First-principles data

InGa4P3As2(010) slab (Cm, No. 8), 7.9 Å film / HSE06@PBE / calculated E_gap: 1.80 eV
anti-ThCr2Si2-type La2BiO2, neutral vacancy on the La sublattice (VLa), 25-atom cell / PBE (remark: doubtful: the average over energy may be far from the value at the Fermi level itself, and can even change the other way) / electronic density of states near the Fermi level (within about 0.4 eV): 0.290 states/eV per atom
Hf4ZrTiN6 (C2/m) / PBE / electronic density of states near the Fermi level (within about 0.4 eV): 0.337 states/eV per atom
SrPdZnSi2 (I-4m2, No. 119), Au atom occupying a Zn lattice site (AuZn), 1 in 5 / revPBE (remark: doubtful: it includes the strain energy of another functional's geometry) / ΔE_sub: -0.35 eV
Fe2PtPd (Pmmm), (110) surface, 4.3 Å film / PBEsol (remark: doubtful) / spin polarisation near the Fermi level: -57.40 %
15R-SiC, neutral Si-on-C antisite (SiC) (site 5 of 5), 40-atom cell, Si-rich / PET-OMat-S (machine-learned potential) / formation energy: 3.92 eV
4H-Ag / PBEsol / unit-cell parameter a: 2.872 Å / cell length c: 9.335 Å; vs expt.: a = 2.886, c = 10 Å (diffraction)
ZrSSe (C2/m, No. 12), P atom occupying a S lattice site (PS), 1 in 12 / LDA / ΔE_sub: 2.50 eV
MgTe(10-10) slab (P6_422, No. 181), 14.2 Å film / PBE / VBM depth below vacuum: 5.69 eV
W2Mo (Fmmm), (001) surface, 6.7 Å film / EAM (force field) / γ_surf: 2.68 J/m2
Sb4Se3Te3 (Pm) / PET-OMat-S+D3(BJ) (machine-learned potential) / compression modulus: 27 GPa
KNaTe (Pnma, No. 62), neutral K self-interstitial (K_{i}), 24-atom cell, from the pure elements / WC / formation energy: 1.90 eV
LaAlH6 (R-3m), (11-20) surface, 6.4 Å film / PBE / electron affinity: 2.92 eV
TaNbN (P4/nmm), (100) surface, 6.2 Å film / PBE / electronic density of states near the Fermi level (within about 0.2 eV): 0.809 states/eV per atom
BaSrHfTiO6 (I-4) / PBEsol / cell volume per atom: 13.1 Å³/atom
Sn3CGe2(11-20) slab (P3m1, No. 156), 6.1 Å film / PBE / calculated E_gap: 0.00 eV
RbLaO2(11-20) slab (R-3m, No. 166), 3.8 Å film / PBE / calculated E_gap: 2.15 eV
GaSb (I-4m2) / PBE / unit-cell parameter a: 5.538 Å / cell length c: 3.132 Å / density: 6.620 g/cm3 / avg. NN distance r_NN: 2.878 Å / minimum interatomic distance: 2.878 Å; vs expt.: GaSb (cubic, F-43m): density 5.61 g/cm³
Al3S4 (Fd-3m, No. 227), neutral vacancy on the Al sublattice (VAl) (6-fold site), 56-atom cell, Al-rich / PET-MAD-S 1.6 (machine-learned potential) / formation energy: -3.11 eV
ScZnInO4 (R3m), neutral In vacancy, 28-atom cell, from the pure elements / vdW-DF-C09 (remark: doubtful: it includes the strain energy of another functional's geometry) / formation energy: 9.13 eV
GeSi2N4 (Cc) / RPBE+D3 / calculated largest eigenvalue gap in the neighborhood of the Fermi level: 3.290 eV / calculated gap between the highest occupied and lowest unoccupied levels: 3.290 eV
CoFe(010) slab (Cmmm, No. 65), 12.1 Å film / RPBE / total magnetic moment per atom: 2.25 μB per atom
NbSbO5 (Cmc21) / SevenNet-0 (machine-learned potential) / cell volume per atom: 14.7 Å³/atom
W2Mo5(001) slab (C2/m, No. 12), 10.5 Å film / PBE / electronic density of states near the Fermi level (within about 0.2 eV): 0.877 states/eV per atom
AgAu2(010) slab (Immm, No. 71), 4.1 Å film / PBEsol / γ_surf: 1.21 J/m2
HfZrN2 (P-6m2, No. 187) / PET-OMAD-S (machine-learned potential) (remark: without LO-TO splitting) / ω_max(Γ): 636 1/cm
PdNiGe2 (Pmn2_1, No. 31) / r2SCAN / electronic density of states near the Fermi level (within about 0.4 eV): 0.308 states/eV per atom
ZrSe2, P atom occupying a Se lattice site (PSe) in a sheet, 4.17% P / PBEsol / separation of the outermost nuclei along the surface normal: 3.201 Å / mean dopant–neighbour distance over the 3 closest atoms: 2.523 Å / change in the in-plane area per atom: -1.179 %
Mo2Se3Te (P3m1) / rev-vdW-DF2 / unit-cell parameter a: 3.360 Å / cell length c: 13.27 Å
PdNi3, (110)-cut slab, about 8 Å thick ({111} on the underlying cubic axes) / PBEsol / work function: 5.20 eV
PbGe(110) slab (F-43m, No. 216), 13.6 Å film / PET-OMat-S (machine-learned potential) / γ_surf: 0.47 J/m2
wurtzite CdTe (P63mc), (10-10) surface, 16.2 Å film / PBE / electron affinity: 4.23 eV; vs expt.: CdTe (F-43m): electron affinity 4.28 eV (p-type)